Ni2MgCl6 in C2/m | HSE | largest spin moment on one atom 1.682 μB
AuNaCl4 in C2/c | GGA-PBEsol | volume 25.7 Å³ per atom [measured: AuNaCl4 (P21/c): volume = 26.29 Å³/atom (diffraction)]